When a nanosheet of BiSbS3 is calculated with revPBE+D3(BJ) (remark: doubtful), the electron affinity is 5.10 eV.

When InCdCuMn (P4mm, No. 99) is calculated with DFT-LDA, the density of states within about 0.4 eV of the Fermi level is 0.533 states/eV per atom, the spin polarisation near the Fermi level is -30.81 % and the largest spin moment on one atom is 3.046 μB.

We ran DFT (r2SCAN) on Al2Ru4NbTi (P4/mmm, No. 123) (2 + 2 superlattice) (remark: doubtful: it includes the strain energy of another functional's geometry) and found that its formation energy is -0.73 eV per atom.

We ran DFT (PBE) on CoPtPdNi (Pmmm) and found that its volume is 13.4 Å³ per atom.

We ran DFT (PBE) on NbTaLi2O6 (R3, No. 146) (2 + 2 superlattice) and found that its volume is 10.8 Å³ per atom.

When AlTi3 (P63/mmc, No. 194) is calculated with DFT (PBEsol), the volume is 16.1 Å³ per atom. In experiments on it, the volume is 16.72 Å³/atom (300 K, diffraction).

When a nanosheet of BeSiCS is calculated with PBEsol+D3(BJ) (remark: doubtful), the electron affinity is 4.25 eV.

When BiCd4AsCl2 (P3m1, No. 156) (1 + 1 superlattice) is calculated with PET-MAD-S 1.6 (machine-learned potential), the elastic constant C44 is 7.32 GPa.